First-principles data

r2SCAN+rVV10 predicts that Ca2CdO3 in #70 has a calculated band gap of 3.10 eV.
DD-RSH-CAM with spin-orbit coupling predicts that Hg3ZnS4 in #121 has a calculated band gap of 1.20 eV.
HSE06 gives Ra3(AsO4)2 in R-3m a calculated band gap of 5.78 eV.
HSE06 predicts that Zr2N2Te in #15 has a calculated band gap of 1.23 eV.
HSE06 gives La2CdO2Se2 in #137 a calculated band gap of 3.03 eV. Measurements on it find a band gap of 3.3 eV (tetragonal, approximate).
r2SCAN predicts that KNiP in #129 has a calculated band gap of 0.00 eV.
r2SCAN+rVV10 gives Cu2GaAlTe4 in #82 a calculated band gap of 0.98 eV. As measured, Cu2GaAlTe4 (alloy, I-42d) has a band gap of 1.45 eV (nanostructure).
HSE06 with spin-orbit coupling predicts that Cd4TeS3 in R3m has a calculated band gap of 0.36 eV.
HSE06 predicts that CsCuHfSe3 in #63 has a calculated band gap of 1.14 eV. Experiment gives it a band gap of 1.2 eV (powder, diffuse reflectance).
r2SCAN+rVV10 predicts that Fe2Ga2S5 in #194 has a calculated band gap of 0.00 eV.
HSE06 predicts that Cu2SiO3 in #71 (no spin) has a calculated band gap of 3.38 eV.
r2SCAN gives Tb6N5 in #164 (no spin) (remark: 4f levels left out) a calculated band gap of 0.00 eV.
DD-r2SCANH with spin-orbit coupling predicts that LiPbGaF6 in #163 has a calculated band gap of 8.27 eV.
HSE06 predicts that NaCmGe38Se8S32 in #2 has a calculated band gap of 0.72 eV.
G0W0 with spin-orbit coupling gives ZnInGaSnN4 in #113 a calculated band gap of 1.19 eV.
an optimally tuned hybrid with spin-orbit coupling predicts that La12CuMg5Pt5TaO36 in #2 has a calculated band gap of 2.48 eV.